First-principles data

compound & symmetry & case & functional & remark & result & experiment \\
\hline
Al$_2$Co$_2$Si & No. 164 & under uniaxial strain of -1% in the [0001] direction & MACE-MPA-0 (machine-learned potential) & - & total energy per atom referenced to zero strain 1.181 meV/atom; uniaxial stress (+ tensile, − compressive) -2.948 GPa & - \\
Li2LaScTe4 & P2/m & - & PBEsol & - & bulk modulus B 36 GPa & - \\
In3Ga2As4Sb & R3m & - & PET-OMAD-S (machine-learned potential) & - & minimum optical phonon frequency ω$_{min}$ at the Γ point (imaginary modes negative) 13.02 cm^-1 & - \\
Ga$_2$BaTe$_4$ & No. 66 & - & LDA & - & enthalpy of formation -0.76 eV per atom & - \\
SnHf$_2$SiO$_8$ & No. 35 & - & mBJ & - & electron band mass 0.59 mₑ & - \\
2H-tungsten diselenide & - & (0001) biaxial strain, ε = +3% & GFN1-xTB (tight binding) & - & V/N 19.8 Å³/atom & unstrained WSe2 (P63/mmc): volume = 20.15 Å³/atom (diffraction) \\
In$_4$NAs$_3$ & No. 38 & - & PBEsol & - & theoretical energy band gap 0.00 eV & - \\
SnTiS$_2$Se$_2$ & No. 6 & - & r2SCAN+D3(BJ) & - & unit-cell parameter a 5.989 Å; b-axis lattice constant 3.592 Å; c 6.407 Å; calculated density 4.682 g/cm3; average nearest-neighbor distance 2.512 Å; β (conventional cell) 90.56 degrees & - \\
CaBrF (calcium fluorobromide) & No. 216 & - & HSE06 & doubtful: it includes the strain energy of another functional's geometry & excess enthalpy over a mechanical mixture of Fm$\bar{3}$m CaF$_2$ and Fm$\bar{3}$m CaBr$_2$ 329.1 meV/atom & - \\
ZnAuCsTe$_2$ & No. 67 & - & sX-LDA & - & theoretical lowest direct band-gap energy E$_{dir}$ 2.562 eV & - \\
CuInSb & P3m1 & - & MS2 & - & N(E) within ~0.2 eV of E$_F$ 0.417 states/eV per atom; average Fermi velocity 10.58 10⁵ m/s & - \\
PbSn4Te5 & C2/m & - & LDA & - & theoretical energy band gap 0.00 eV & - \\
Fe$_2$SrS$_4$ & No. 87 & lattice fixed to that of BaFe$_2$S$_4$ & MS-PBEl & - & net magnetic moment μ 0.00 μB/atom & - \\
AlPd$_2$Y & No. 166 & - & SCAN & - & V/N 18.6 Å³/atom & - \\
AlNbO$_4$ (aluminum niobate) & No. 216 & - & SCAN & doubtful: it includes the strain energy of another functional's geometry & enthalpy of formation -3.07 eV per atom & - \\
In$_7$As$_2$Bi$_5$ & No. 160 & - & r2SCAN+D3(BJ)-ATM & - & enthalpy of formation -0.10 eV per atom & - \\
SnTi$_2$CaSrO$_8$ & No. 8 & - & r2SCAN-L & - & theoretical lowest direct band-gap energy E$_{dir}$ 3.174 eV & - \\
RuAuZnSn & F-43m & - & OFR2 & - & theoretical energy band gap 0.00 eV & - \\
AlCo$_2$FeC & No. 123 & (100) biaxial strain, ε = +2% & r2SCAN & - & N(E) within ~0.2 eV of E$_F$ 0.472 states/eV per atom; spin polarization P close to the Fermi level -27.75 %; largest atomic spin magnetic moment 2.252 μ_B; total energy per atom referenced to zero strain 11.01 meV/atom; average of the two in-plane principal stresses (tension taken as positive) 7.939 GPa & - \\
c-boron phosphide & - & under uniaxial strain of -0.8% in the [001] direction & PET-MAD-S 1.6 (machine-learned potential) & - & V/N 11.6 Å³/atom & unstrained BP (F-43m): volume = 11.68 Å³/atom (diffraction) \\
NiCuV & No. 187 & lattice fixed to that of VPtNi & vdW-DF & doubtful & net magnetic moment μ 0.00 μB/atom & - \\
MnTl$_2$Cl$_5$Br & No. 107 & - & r2SCAN & - & hole eff. mass (directional harmonic avg.) 1.176 mₑ; largest atomic spin magnetic moment 3.006 μ_B & - \\
Sn$_3$ZrO$_8$ & No. 71 & - & PBEsol & - & theoretical energy band gap 1.70 eV & - \\
MoTa$_2$CN$_2$ & No. 40 & - & HSE06 & - & theoretical energy band gap 0.00 eV & - \\